Simulation summary

At the PET-MAD-S 1.6 (machine-learned potential) level, orthorhombic BGa2P3 in Imm2, no. 44 (remark: without LO-TO splitting) shows a highest zone-center phonon frequency of 673 cm⁻¹. According to r²SCAN+rVV10, trigonal HfSSe in P3m1, no. 156 (remark: without LO-TO splitting) has a highest zone-center phonon frequency of 308 cm⁻¹. At the rVV10 level, hexagonal NbSTe in P-6m2, no. 187 (remark: without LO-TO splitting) shows a highest zone-center phonon frequency of 351 cm⁻¹. According to MACE-MPA-0 (machine-learned potential), monoclinic GeS6Zn4 in Cc, no. 9 (remark: without LO-TO splitting) has a highest zone-center phonon frequency of 435 cm⁻¹. At the PBE level, cubic gallium(III) nitride (remark: without LO-TO splitting) shows a highest zone-center phonon frequency of 517 cm⁻¹. As measured, GaN (F-43m) has a highest zone-centre phonon of 552 cm⁻¹. At the PBE level, CdZnS2 in P3m1 (remark: without LO-TO splitting) shows a highest zone-center phonon frequency of 309 cm⁻¹. According to PBEsol, rhombohedral ScGaO3 (scandium gallium oxide) in R32, no. 155 (remark: without LO-TO splitting) has a highest zone-center phonon frequency of 645 cm⁻¹. According to MACE-MPA-0 (machine-learned potential), rhombohedral Ga5ScN6 (gallium scandium nitride) in R3, no. 146 (remark: without LO-TO splitting) has a highest zone-center phonon frequency of 636 cm⁻¹. At the PBEsol level, tetragonal As4CZr4 in I4/mmm, no. 139 (remark: without LO-TO splitting) shows a highest zone-center phonon frequency of 385 cm⁻¹. At the PBEsol level, TlAlPAs in P3m1 (remark: without LO-TO splitting) shows a highest zone-center phonon frequency of 402 cm⁻¹. According to PBE, cubic cesium lead trifluoride ((001) in-plane biaxial strain of +1.5%, no out-of-plane cell relaxation) (remark: doubtful; without LO-TO splitting) has a highest zone-center phonon frequency of 144 cm⁻¹. At the CHGNet 0.3.0 (machine-learned potential) level, B2 AlRu in Pm-3m, no. 221 (remark: without LO-TO splitting) shows a highest zone-center phonon frequency of 164 cm⁻¹. According to PBEsol, MnS in Fm-3m (remark: not the ground state; without LO-TO splitting) has a highest zone-center phonon frequency of 261 cm⁻¹. When MnS (Fm-3m) is measured, the highest zone-centre phonon is 185 cm⁻¹ (rock salt, infrared reflectance). At the MACE-MPA-0 (machine-learned potential) level, Co3NiCu3Zn in P-6m2 (remark: without LO-TO splitting) shows a highest zone-center phonon frequency of 249 cm⁻¹. According to Stillinger-Weber (force field), tetragonal CdHgSe2 (cadmium mercury selenide) in P-4m2, no. 115 ((001) plane strained biaxially by -4.5%) (remark: without LO-TO splitting) has a highest zone-center phonon frequency of 254 cm⁻¹. According to PBEsol, B2 PdTi (remark: without LO-TO splitting) has a highest zone-center phonon frequency of 175 cm⁻¹.